| formula | symmetry | case | method | cell volume per atom [A^3/atom] | expt. |
|---|---|---|---|---|---|
| ordered ZnSe0.5Te0.5 | P-4m2, #115 | biaxially strained by -1.2% in the (001) plane | DFT (PBE) | 26.1 | - |
| Cd2 Sb2 Sr1 | P-3m1, #164 | - | DFT (PBEsol) | 29.7 | volume 30.04 Å³/atom (diffraction) |
| Al1 Co1 Rh1 Ti1 | P4mm, #99 | - | DFT (PBE) | 13.4 | - |
| YRu2P2 | I4/mmm | - | DFT (PBEsol) | 15.3 | - |
| ordered Al0.25In0.75P | P-43m, #215 | - | DFT (PBEsol) | 24.0 | - |
| Ge1 Li2 Zn1 | F-43m, #216 | - | PET-OMAD-S (machine-learned potential) | 14.0 | volume 14.28 Å³/atom (diffraction) |
| Nb2 W3 | I4/mmm, #139 | - | revPBE | 17.1 | - |
| Ca1 O2 Pt1 | R-3m, #166 | - | DFT (PBEsol) | 14.6 | - |
| rock-salt TiN | Fm-3m | - | DFT (LDA) | 9.1 | volume 9.51 Å³/atom (diffraction) |
| rock-salt strontium monosulfide | Fm-3m, #225 | - | PBE+D3(BJ) | 26.9 | volume 27.14 Å³/atom (diffraction) |
| vacancy-ordered double perovskite Rb2PtCl6 | Fm-3m | - | DFT (r2SCAN) | 27.6 | volume 26.81 Å³/atom (diffraction) |
| tripotassium arsenide | P6_3/mmc, #194 | - | DFT (PBEsol) | 36.6 | volume 36.99 Å³/atom (diffraction) |
| A7 elemental antimony | - | +0.5% strain applied along the [1-100] axis | DFT (PBEsol) | 29.9 | unstrained Sb (R-3m): volume 30.21 Å³/atom (299 K, diffraction) |
| alpha-Mg3Bi2 | P-3m1 | - | PET-OMAD-S (machine-learned potential) | 27.6 | - |
| molybdenum monoboride | P-6m2, #187 | - | DFT (r2SCAN) | 11.4 | MoB (I41/amd): volume 10.23 Å³/atom (diffraction) |
| L12 Pd3Sn | Pm-3m | - | DFT (PBEsol) | 15.7 | volume 15.71 Å³/atom (diffraction) |